First-principles data

We ran HSE06 on cubic BaSrZrMnO6 (F-43m, cubic) (remark: not the ground state) and found that its bulk modulus K is 179 GPa.
When a (10-10)-oriented surface of hexagonal ScAgGe (P-62m, hexagonal) (film 19.7 angstroms in thickness) is calculated with r²SCAN, the E_surf is 1.4 J/m².
We ran r²SCAN on hexagonal NbPd3 (P6_3/mmc, hexagonal) and found that its DOS near E_F (about ±0.4 eV) is 0.521 states/eV per atom, its G_H is 86.35 GPa, its Young's modulus (Voigt–Reuss–Hill average) is 228.3 GPa, its elastic stiffness c11 is 366.3 GPa, its elastic stiffness c12 is 152.7 GPa and its elastic stiffness c13 is 134.4 GPa.
We ran HSE12s on a sheet of Mo3S3SeTe2 (Cm) (2 layers) (remark: doubtful) and found that its electron band mass is 0.68 m0.
When tetragonal Cs4O5At (I4, tetragonal) is calculated with r²SCAN+D3(BJ)-ATM, the DOS near E_F (about ±0.4 eV) is 0.274 states/eV per atom.
We ran r²SCAN+rVV10 on a (110)-oriented surface of cubic MoMnIrSi (F-43m, cubic) (film 8.4 angstroms in thickness) (remark: doubtful) and found that its DOS near E_F (about ±0.2 eV) is 0.533 states/eV per atom, its spin polarization near E_F is 21.86 % and its largest local spin magnetic moment μ_spin is 3.685 μB.
We ran PET-OMAD-S (machine-learned potential) on gold replacing zinc (Au_Zn) in tetragonal Y2Pd4ZnSi3 (P-4m2, tetragonal) (substituted fraction x = 1/4) and found that its substitutional energy is 0.6 eV.
When germanium replacing cadmium (Ge_Cd) in CdSiP2 chalcopyrite (substituted fraction x = 1/10) is calculated with optB88-vdW, the calculated max. energy gap near E_F is 0.668 eV and the calculated energy of the lowest unoccupied state relative to the highest occupied state is 0.265 eV. In experiments on undoped CdSiP2 (I-42d), the band gap is 2.2 eV.
When tetragonal Ta3Nb4Rh (P4/mmm, tetragonal) is calculated with HSE06, the DOS near E_F (about ±0.2 eV) is 0.793 states/eV per atom.
We ran HSE03 on a sheet of monoclinic SbAsTe3 (C2/m, monoclinic) (2-layer slab) and found that its calculated bandgap energy is 0.6 eV.
We ran MACE-MPA-0 (machine-learned potential) on Zr2Ru2Ir3Rh (Fmmm) and found that its E_f is -0.5 eV/atom.
When a (110)-oriented surface of tetragonal CaMgAu2 (P4/mmm, tetragonal) (film 4.8 angstroms in thickness) is calculated with r²SCAN+SOC (remark: doubtful), the DOS near E_F (about ±0.2 eV) is 0.673 states/eV per atom.
When the neutral nitrogen vacancy (V_N) (next to 2 Al and 2 In) in orthorhombic InAl4N5 (Imm2, orthorhombic) (50-atom supercell, referenced to the pure elements) is calculated with r²SCAN+D3(BJ)-ATM (remark: doubtful: it includes the strain energy of another functional's geometry), the formation enthalpy is 3.5 eV.
When titanium replacing vanadium (Ti_V) (site 5 of 5) in triclinic V5O12 (P1, triclinic) (Ti doping level: 10%) is calculated with HSEsol, the calculated energy of the lowest unoccupied state relative to the highest occupied state is 1.912 eV, the net magnetic moment of the simulation cell (spin only) is 1 μB and the largest local spin magnetic moment μ_spin is 0.952 μB.
We ran r²SCAN on a (110)-oriented surface of monoclinic CdSnO2 (P2_1/m, monoclinic) (film 8.3 angstroms in thickness) and found that its avg. NN distance r_NN is 2.099 angstrom, its height difference between the highest and lowest nuclei in the film is 7.090 angstrom and its smallest interatomic separation is 2.038 angstrom.
We ran r²SCAN on gallium replacing aluminum (Ga_Al) in monoclinic Ag2Zn3Al2 (C2/m, monoclinic) (substituted fraction x = 1/8) and found that its substitutional energy is 0.1 eV.
When mercury replacing aluminum (Hg_Al) in hexagonal Mg6ZnAl (P-6m2, hexagonal) (substituted fraction x = 1/6) is calculated with PBEsol, the substitutional energy is -0.9 eV.
When zinc replacing silver (Zn_Ag) in tetragonal PtPd9Ag2 (P4/mmm, tetragonal) (substituted fraction x = 1/4) is calculated with r²SCAN, the substitutional energy is -1.3 eV.
When a (100)-oriented surface of tetragonal NaAgIn2Te4 (I-42m, tetragonal) (film 9.6 angstroms in thickness) is calculated with PBEsol, the VBM depth below vacuum is 4.6 eV.
We ran HSE06 on a (10-10)-oriented surface of hexagonal Zr2VCo3 (P6_3/mmc, hexagonal) (film 8.7 angstroms in thickness) and found that its work function is 3.5 eV.
We ran WC on a (11-20)-oriented surface of rhombohedral Ge2Te3 (R-3m, rhombohedral) (film 10.1 angstroms in thickness) (remark: doubtful: it includes the strain energy of another functional's geometry) and found that its E_surf is 0.4 J/m².
When the neutral cesium vacancy (V_Cs) in orthorhombic CsUZrTe5 (Pmma, orthorhombic) (32-atom supercell, referenced to the pure elements) is calculated with SevenNet-0 (machine-learned potential), the formation enthalpy is 2.3 eV.
When CdHg3Te4 (I-42m) is calculated with PBEsol, the bulk modulus K is 42 GPa.
We ran r²SCAN on selenium replacing tellurium (Se_Te) in tetragonal Pd2AgTe4 (I4_1/amd, tetragonal) (substituted fraction x = 1/16) and found that its unit-cell edge length a is 8.079 angstrom, its length of lattice vector c is 11.43 angstrom, its average of the 4 shortest interatomic distances from the doping site is 2.610 angstrom and its per-atom volume change ΔV/V_0 is -1.148 %.
We ran LDA on C substituting for O (next to 1 Ge) in Bi2Ge3O9 (P63/m) (1 in 18) and found that its net magnetic moment of the simulation cell (spin only) is 2 μB and its largest local spin magnetic moment μ_spin is 1.334 μB.
We ran BEEF-vdW on a (101)-oriented surface of tetragonal Nb4VGa3 (I4/mcm, tetragonal) (film 11.1 angstroms in thickness) and found that its DOS near E_F (about ±0.2 eV) is 0.909 states/eV per atom.
When Hf substituting for Y in YRh2PtB (P2/m) (1 in 6) is calculated with PET-OMAD-S (machine-learned potential), the substitutional energy is 0.2 eV.
When copper replacing silver (Cu_Ag) in tetragonal Mo5Ag2 (I4/mmm, tetragonal) (substituted fraction x = 1/10) is calculated with PBEsol, the substitutional energy is -0.3 eV.
We ran LDA on arsenic replacing sulfur (As_S) in monoclinic Ag2HgSnS2Te2 (C2, monoclinic) (substituted fraction x = 1/8) and found that its substitutional energy is 1.1 eV.
When a sheet of monoclinic TaWS3Se (Pm, monoclinic) (1 monolayer) is calculated with r²SCAN+D3(BJ), the E_f is -1.0 eV/atom.
When monoclinic Ni4Au2Ag3 (C2/m, monoclinic) is calculated with MACE-MPA-0 (machine-learned potential), the mean atomic volume is 15 Å³/atom.
When a sheet of monoclinic Mo2S3Te (C2/m, monoclinic) (3-layer slab) is calculated with rVV10 (remark: doubtful), the VBM depth below vacuum is 4.5 eV.